Crystal; Symmetry; Case; Theory; Remark; Result; observed
BeCd3S4; I-42m; -; HSE06; -; atomic volume 22.1 Å³ per atom; -
ZnIn2S4; R3m; -; rVV10; doubtful: the gap is so narrow that the bands may be crossed or inverted; calculated minimum vertical band gap 0.068 eV; ZnIn2S4 (hexagonal, P63mc): band gap 2.4 eV (powder, UV-vis diffuse reflectance)
CsSrF3; P4/mbm; v_Sr^0, 30 atoms per supercell; r2SCAN; -; "net spin magnetization integrated over the cell 0.000 μB; maximum atom-resolved spin moment 0.489 μB"; -
SrCaZn2As3; P-1; v_As^0 (7-fold site), 28 atoms per supercell; PBEsol; -; calculated energy of the lowest unoccupied state relative to the highest occupied state 0.000 eV; -
PdCuZnAl; P4mm; neutral Zn vacancy, 32-atom cell, from the pure elements; HSE06; doubtful: it includes the strain energy of another functional's geometry; formation enthalpy 1.33 eV; -
UPS; P4/nmm; (100) surface plane, d_slab = 14.8 Å; r2SCAN; -; "average DOS within approximately ±0.2 eV of the Fermi level 0.712 states/eV per atom; spin polarisation in the vicinity of the Fermi level 74.24 %; maximum atom-resolved spin moment 2.417 μB"; -
Sr8BiSb3O2; Amm2; -; PBEsol; -; hole eff. mass (directional harmonic avg.) 0.248 m_e; -
Be2ZnSe3; Cc; (010) surface plane, d_slab = 16.9 Å; HSE06; -; calculated minimum vertical band gap 3.732 eV; -
HfRuFeGa; F-43m; neutral Hf-on-Ru antisite, 32-atom cell, from the pure elements; PBEsol; -; formation enthalpy 1.48 eV; -
TiTaNbRh; P4mm; (110) surface, 4.5 Å film; mBEEF; -; average DOS within approximately ±0.2 eV of the Fermi level 1.049 states/eV per atom; -
Ni9Sn2Sb; P4/mmm; Pt_Ni (site 4 of 4), 1 out of 36; PBEsol; -; energy of substitution -0.10 eV; -
CaPt6B2; P-31m; Ca_i^0, 27 atoms per supercell; HSE06; -; average DOS within approximately ±0.4 eV of the Fermi level 0.245 states/eV per atom; -